Computed values

- cubic SrSnO3, 3 GPa: GGA-PBE volume 13.6 Å³/atom [observed: SrSnO3 (Pnma) at ambient pressure: volume = 13.13 Å³/atom (diffraction)]
- Nb2CN (P4/nmm), -0.8% uniaxial strain along [001]: r²SCAN density of states within about 0.2 eV of the Fermi level 0.402 states/eV per atom, energy relative to the unstrained cell 1.546 meV/atom, uniaxial stress, positive in tension -5.200 GPa
- InGa2AlTe4 (P3m1): vdW-DF-cx (remark: doubtful: the gap is so narrow that the bands may be inverted) hole mass (harmonic mean over directions) 0.195 m_e
- AsAlO3 (R3m), 1.5 GPa: PBEsol+D3(BJ) volume 10.8 Å³/atom
- ZnFeO2 (P4/mmm), fixed CdFeO2 cell: GGA-PBEsol density of states within about 0.2 eV of the Fermi level 0.531 states/eV per atom, mean Fermi velocity 3.619 10⁵ m/s, spin polarisation near the Fermi level -59.18 %, largest spin moment on one atom 2.749 μB
- CaSnO2 (P4mm): PET-OMat-S (machine-learned potential) volume 19.2 Å³/atom
- Mg2SSe (P-4m2), +3.6% biaxial strain in the (001) plane: GW (G0W0 from PBEsol) theoretical band gap 4.04 eV
- half-Heusler TaFeSb: GW (G0W0 from PBE) theoretical smallest direct gap 1.062 eV
- Cs2CdPbCl6 (Fm-3m): GGA-PBEsol density 4.190 g/cm³, mean distance to the nearest neighbour 2.866 Å, lattice constant a 10.82 Å, mean distance from the Cl site to its 2 nearest neighbours 2.704 Å
- SnSi7C8 (P3m1): GGA-PBEsol formation energy -0.07 eV/atom
- TiTaSe2Te2 (Pm): GGA-PBEsol density of states within about 0.2 eV of the Fermi level 0.543 states/eV per atom
- W2S3Te (P3m1), -3.6% [1-100] uniaxial strain, lateral dimensions fixed: HSE theoretical smallest direct gap 1.720 eV
- Ca2TaO4 (Cmce), on the lattice of Ca2RuO4: r²SCAN density of states within about 0.4 eV of the Fermi level 0.315 states/eV per atom
- HfSnS2Se2 (P3m1), +3% (0001) biaxial strain, out-of-plane dimension fixed: GW (G0W0 from PBE) theoretical smallest direct gap 1.986 eV
- Se2MoO9 (P-3m1): GGA-PBE volume 12.7 Å³/atom
- Pd2In3 (P-3m1): r²SCAN (remark: doubtful: it includes the strain energy of another functional's geometry) formation energy -0.55 eV/atom [observed: formation enthalpy = -276.2 kJ/mol (powder, 320 K, liquid-tin solution calorimetry)]